Simulation summary

r2SCAN meta-GGA predicts that the 193Ir Mössbauer effect in DyIr2Si2 (space group I4/mmm) has an isomer shift against Ir metal (Ir) of -0.08 mm/s. r2SCAN meta-GGA gives CaTiF6 (space group Fm-3m) a volume of 17.5 Å³ per atom. As measured, CaTiF6 (R-3m) has a volume of 16.99 Å³/atom (diffraction). HSE06 hybrid DFT predicts that ZnFeGeO4 (space group P4122) has a calculated band gap of 1.90 eV. r2SCAN shifted to the HSE06 gap gives AgPtO2 (space group C2/m) a refractive index at long wavelengths of 3.16, an electronic permittivity of 9.98, a refractive index at 589 nm of 4.01, a birefringence at long wavelengths of 0.612, a birefringence at 589 nm of 1.409 and an onset of direct absorption at 1 per μm of 1.87 eV. r2SCAN meta-GGA predicts that Sr2PtH6 (space group Cmce) has a mean electron effective mass of 0.31 electron masses. r2SCAN+rVV10 gives KCaAsI6 (space group P312) an electron density of states mass of 3.7 m_e, an effective density of conduction states at 300 K of 1.8e+20 per cm³, a distance to the next conduction band of 0.03 eV, a hole mass of 4.5 m_e, a hole density of states mass of 10 m_e and an effective density of valence states at 300 K of 8.4e+20 per cm³. r2SCAN meta-GGA gives SrMg2InGa (space group I4mm) (remark: metallic, and in good metals electrons carry most of the heat) a bulk over shear modulus of 1.66, a longitudinal sound speed of 4.28 km/s, a transverse sound speed of 2.47 km/s, a mean sound speed of 2.74 km/s, a Debye temperature of 276 K and a minimum lattice thermal conductivity of 0.58 W/(m K). r2SCAN+rVV10 gives K3Sb2Cl9 (space group P-3m1) a band centre from the valence band top (filled shells, Cl 3p) of -3.21 eV. r2SCAN meta-GGA predicts that dittmarite-type KMgPO4·H2O has a gap slope with pressure of 126 meV/GPa, a calculated gap slope with log volume of -6.73 eV, a calculated least direct gap slope with log volume of -6.94 eV and a hydrostatic bulk modulus of 53.2 GPa. r2SCAN meta-GGA predicts that Rh3In3Ga (space group R-3m) has an interband ε2 (0.5 eV) of 96, an interband ε2 (0.75 eV) of 78, an interband ε2 (1 eV) of 25, an interband ε2 (1.25 eV) of 18, an interband ε2 (1.5 eV) of 18 and an interband ε2 (2 eV) of 14. r2SCAN + spin-orbit coupling gives Na2ZnBr4 (space group Pnma) a valence spin splitting of 0.00 meV, a valence spin splitting coefficient α of 0.00 eV Å, a conduction spin splitting of 0.00 meV and a conduction spin splitting coefficient α of 0.00 eV Å. r2SCAN+U gives Na2CoPdO4 (space group P2/m) a volume of 10.5 Å³ per atom. r2SCAN meta-GGA predicts that Ti5Ni4Zn (space group P4/mmm) has a resistivity times mean free path along worst axis of 39.1 ×10⁻¹⁶ Ω m². r2SCAN meta-GGA gives Ca2MgSbO6 (space group P21/c) a field gradient Vzz (Ca) of -1.88 ×10²¹ V/m², a field gradient's asymmetry (Ca) of 0.24, a quadrupole coupling size (Ca) of 1.86 MHz, a highest NQR line (Ca) of 0.395 MHz, a field gradient Vzz (Mg) of 0.44 ×10²¹ V/m² and a field gradient's asymmetry (Mg) of 0.98. r2SCAN+rVV10 gives NaAg2SbCl8 (space group P-1) an electrons per atom (filled shells, Ag 4d) of 9.8, a band centre from the valence band top (filled shells, Ag 4d) of -1.86 eV, an electrons per atom (filled shells, Sb 5s) of 1.4, a band centre from the valence band top (filled shells, Sb 5s) of -11.06 eV, an electrons per atom (filled shells, Sb 5p) of 2.2 and an electrons per atom (filled shells, Cl 3p) of 5.5. r2SCAN+rVV10 gives Y4SnAsSe2 (space group P2/m) a states at the Fermi level of 0.24 per eV per atom.